TaNb$_2$Cr$_3$N$_6$ (P31m) by DFT (PBEsol) → cell volume per atom 11 A^3/atom
SiO2 (Pna21) by Tersoff (force field) → cell volume per atom 16 A^3/atom; vs lab value: SiO2 (P3221): volume 12.56 Å³/atom (298 K, diffraction)
ordered Zr$_{0.5}$Hf$_{0.5}$O$_2$ (P2$_1$/m) by PET-MAD-S 1.6+D3(BJ) (machine-learned potential) → cell volume per atom 12 A^3/atom
Ta (Im-3m) by DFT (PBEsol) → cell volume per atom 18 A^3/atom; vs lab value: volume 18.06 Å³/atom (diffraction)
Ga$_3$Al$_2$As$_4$Sb (R3m) by DFT (PBEsol) → cell volume per atom 24 A^3/atom
PtPdSi (I$\bar{4}$m2) by SevenNet-l3i5 (machine-learned potential) (remark: doubtful) → cell volume per atom 16 A^3/atom
HfZrMo2W2 (Imm2) by DFT (PBE) → cell volume per atom 18 A^3/atom
Zn$_2$CdSSe$_2$ (P1) by r2SCAN meta-GGA → cell volume per atom 24 A^3/atom
HfTa$_3$Se$_7$O (Pmm2) by DFT (PBEsol) → cell volume per atom 23 A^3/atom
Ca2TiNbO6 (P4/mmm) by MACE-MPA-0 (machine-learned potential) → cell volume per atom 13 A^3/atom
CsCl-type MgAu by MACE-MPA-0 (machine-learned potential) → cell volume per atom 18 A^3/atom; vs lab value: volume 17.31 Å³/atom (diffraction)
rock-salt tin telluride (Fm$\bar{3}$m) by PET-OMat-S (machine-learned potential) → cell volume per atom 33 A^3/atom; vs lab value: volume 31.45 Å³/atom (diffraction)